Calculated properties

When InPS4 (I-4) (-1.5% uniaxial deformation along [001]) is calculated with PBEsol, the calculated minimum direct energy gap is 2.395 eV. Experimentally, unstrained InPS4 (I-4) has a band gap of 3.44 eV.
We ran LDA on tin monosulfide (Pnma) and found that its calculated minimum direct energy gap is 0.845 eV. Experiment gives SnS (Pnma) a smallest direct gap of 1.3 eV (orthorhombic, approximate).
When In4GaSb3As2 (Imm2) (on the lattice of In4GaSb3P2) is calculated with r2SCANh, the calculated minimum direct energy gap is 0.690 eV.
When KLiN2Pb (P-4m2) is calculated with PBEsol (remark: doubtful: the gap is so narrow that the bands may be crossed or inverted), the calculated minimum direct energy gap is 0.179 eV.
When Al6AsN5 (R32) is calculated with rVV10, the calculated minimum direct energy gap is 0.490 eV.
When In6O12W (R-3) (+1% uniaxial deformation along [1-100], cell otherwise fixed) is calculated with rev-vdW-DF2, the calculated minimum direct energy gap is 2.084 eV.
When Sc4SeTe5 (Cm) (under an applied pressure of 4 GPa) is calculated with HSE06, the calculated minimum direct energy gap is 0.703 eV.
When lead metastannate (Amm2) is calculated with r2SCAN+rVV10, the calculated minimum direct energy gap is 2.418 eV. When PbSnO3 (Fd-3m) is measured, the band gap is 2.8 eV (powder, UV-vis diffuse reflectance).
When CdIn4Se8Zn (C2) (+1% uniaxial deformation along [001], cell otherwise fixed) is calculated with LDA, the calculated minimum direct energy gap is 0.854 eV.
When tetragonal Ruddlesden-Popper Hf2O7Sr3 (I4/mmm) (+1.6% equibiaxial strain in (001)) is calculated with PBE0, the calculated minimum direct energy gap is 6.092 eV.
We ran HSE06+D3(BJ) on As3In7PSb3 (P1) and found that its calculated minimum direct energy gap is 0.159 eV.
We ran PBEsol on CdO6Si2Zn (R3) (+3% uniaxial deformation along [1-100], cell otherwise fixed) and found that its calculated minimum direct energy gap is 2.952 eV.